DFT results

monoclinic Cl6GaSb (space group P21/c) by HSE06 → calculated min. direct gap 4.61 eV
cubic Ca4Ge6Pd7 (space group Im-3m) by PBEsol, at 300 K with vibrations → mean atomic volume at T = 300 K from the PBEsol functional with lattice vibrations 18.08 Å^3/atom
orthorhombic lead(II) sulfide (PbS) (space group Cmcm) by rev-vdW-DF2 → net magnetic moment μ 0.00 Bohr magnetons per atom
tetragonal AlN4SbZn2 (space group I-4), element: Sb by PBEsol, harmonic → lowest Γ-point optical phonon frequency (PBEsol, negative if imaginary) 155 cm^-1, PBEsol maximum zone-center phonon frequency without the nonanalytic term 699 cm^-1, PBEsol-calculated frequency of the lowest-lying cell-doubling phonon (negative for an unstable mode) 102 cm^-1, PBEsol frequency of the most unstable phonon mode (negative, or 0 if no mode is unstable) 0 cm^-1, maximum phonon frequency (PBEsol) 770 cm^-1, average phonon wavenumber in GGA-PBEsol 397 cm^-1
hexagonal B2HHf2 (space group P-6m2) by rev-vdW-DF2 → formation enthalpy -0.55 eV per atom
tetragonal Br2Cl2IK (space group I-42m) by r2SCAN+rVV10 → density 3.31 g/cm³, energy relative to the most stable decomposition products 5 meV per atom, cohesive energy (E_coh) 2.21 eV per atom
Heusler Fe2MnSi by r²SCAN → formation enthalpy -0.18 eV per atom
rhombohedral C2CsLuO6 (space group R-3m) by HSE06 → formation enthalpy -2.22 eV per atom
trigonal AlInO6Te (space group P312) by r²SCAN → maximum eigenvalue of the hole effective-mass tensor 17.04 m0, energy separation between the highest and second-highest valence bands at the VBM k-point 0.56 eV
orthorhombic NbSnTa (space group Cmcm) by a learned potential, quasi-harmonic to first order, on a structure that the potential relaxed and DFT didn't → α_L (directional avg., 300 K, ML potential) 7.3 ×10⁻⁶ K⁻¹, linear thermal expansivity α averaged over 300–1000 K with a machine-learned force field 7.5 ×10⁻⁶ K⁻¹, Grüneisen γ (300 K, ML potential) 1.75, thermal pressure coefficient at 300 K from a machine-learning potential 3.70 MPa/K, α_a(300 K) from a machine-learned interatomic potential 6.2 ×10⁻⁶ K⁻¹, MLIP-predicted axial thermal expansion coefficient α_b at 300 K 8.6 ×10⁻⁶ K⁻¹
trigonal I2Mg9Se8 (space group P-3m1) by a fit to the RPA's screening (on r2SCAN's bands) → screening parameter μ 1.22 Å⁻¹
orthorhombic barium zincate (BaZnO2) (space group Cmcm) by r²SCAN → mean atomic volume 15.5 Å^3/atom; vs measured: BaZnO2 (P3121): volume = 16.84 Å³/atom (diffraction)
orthorhombic Be4S5Zn (space group Imm2) by r²SCAN → net magnetic moment μ 0.00 Bohr magnetons per atom
Li2Dy3O(BO3)3 (space group P1) by r²SCAN (remark: 4f moments left out) → net magnetic moment μ 0.00 Bohr magnetons per atom
SnGeSe2 (space group R3m) by r²SCAN → mean atomic volume 25.9 Å^3/atom
orthorhombic Al2O5Si (space group Imm2) by r²SCAN → formation enthalpy -2.98 eV per atom; vs measured: Al2O5Si (Pnma): formation enthalpy = -2590 kJ/mol (298.15 K, solution calorimetry and heat capacities)